DFT results

1. Y₃AsO₆ (space group R3̄): GW (G0W0 from r2SCAN) calculated band gap 3.99 eV
2. AgGaSe₂ (space group P4₂/m), in the AuGaSe₂ lattice: M06-SX calculated band gap 3.57 eV [experimental value: unstrained AgGaSe2 (chalcopyrite, I-42d): band gap = 1.85 eV]
3. Li4HF3 (space group Pm-3m), -1.5% uniaxial strain along [111]: HSE calculated smallest valence-to-conduction band gap at the same k-point 8.694 eV, strain energy 1.028 meV atom⁻¹, uniaxial stress σ (positive in tension) -2.110 GPa
4. PdAuAg₂Ga₆ (space group P2): GGA-PBEsol V/N 17.5 A^3/atom
5. Co₄Ni₃Cu (space group P2/m): GGA-PBEsol D(E) averaged from about 0.2 eV below to about 0.2 eV above E_F 1.061 states/eV per atom, spin polarisation in the vicinity of the Fermi level -70.05 %, maximum spin magnetic moment on a single atom 1.689 Bohr magnetons
6. NaNbS₂ (space group P6̄m2): vdW-DF-C09 compression modulus 85 GPa
7. Ti2Si5C5Sn2 (space group R3m): GGA-PBEsol calculated band gap 0.00 eV
8. Rb₃NbO₄ (space group I4̄2m): SevenNet-l3i5+D3(BJ) (machine-learned potential) (remark: without LO-TO splitting) maximum zone-center phonon frequency (no LO-TO splitting) 790 cm⁻¹
9. V₄Co₅Sb₅ (space group I4̄): GGA-PBEsol average electron effective mass 1.07 mₑ
10. NaBiSTe (space group R3m): GGA-PBEsol average electron effective mass 0.16 mₑ
11. C₁₄H₁₂F₁₂I₂N₂ (space group P1̄): PET-MAD-S 1.6+D3(BJ) (machine-learned potential) V/N 11.8 A^3/atom [experimental value: volume = 12.08 Å³/atom (90 K, diffraction)]
12. Li14Mn2O9 (space group P-3), +3% biaxial strain in the (0001) plane: HISS calculated band gap 4.71 eV
13. CaAlCl₆ (space group Fm3̄m): r²SCAN density ρ 1.847 g/cm³, nearest-neighbor distance averaged over all atoms 2.350 Å, a-axis lattice constant 10.02 Å, mean radius of the first coordination shell around the chlorine site 2.299 Å
14. Au₃Sb₂ (space group Ibam): MACE-MPA-0 (machine-learned potential) V/N 23.5 A^3/atom
15. Ni₈Zn (space group I4/mmm): HSE heat of formation -0.10 eV per atom
16. BeCd4S5 (space group I-4): GGA-PBEsol V/N 22.0 A^3/atom
17. WRh₂ (space group I4/mmm): HSE (remark: without LO-TO splitting) maximum zone-center phonon frequency (no LO-TO splitting) 228 cm⁻¹
18. SrPtCuGa2 (space group P4/nmm): PET-MAD-S 1.6 (machine-learned potential) frequency of the lowest Γ-point optical mode (negative values denote imaginary frequencies) 22.35 cm⁻¹
19. Mn3Co2PtCu2 (space group Fmm2): HSE (remark: doubtful: it includes the strain energy of another functional's geometry) heat of formation 0.04 eV per atom
20. 4H-Ge (space group P63/mmc), +3% shear strain between [0001] and [11-20]: r²SCAN nearest-neighbor distance averaged over all atoms 2.445 Å, shortest Ge–neighbor distance in the first coordination shell 2.445 Å, maximum first-shell Ge–neighbour separation r_max 2.474 Å
21. SnSi2O6 (space group C222), +2.4% biaxial strain in the (001) plane: mBJ average electron effective mass 0.83 mₑ
22. Nb2Se3 (space group P21/m), +3.6% biaxial strain in the (100) plane, other dimensions held: TM calculated band gap 0.00 eV [experimental value: unstrained Nb2Se3 (P21/m): band gap = 0 eV (a metal, no gap)]
23. SbAlBr₆ (space group C2/m): GW (G0W0 from r2SCAN) calculated smallest valence-to-conduction band gap at the same k-point 4.873 eV
24. Zr₄NO (space group I4₁md): GGA-PBEsol (remark: doubtful: the average over energy may be far from the value at the Fermi level itself, and can even change the other way) D(E) averaged from about 0.4 eV below to about 0.4 eV above E_F 0.493 states/eV per atom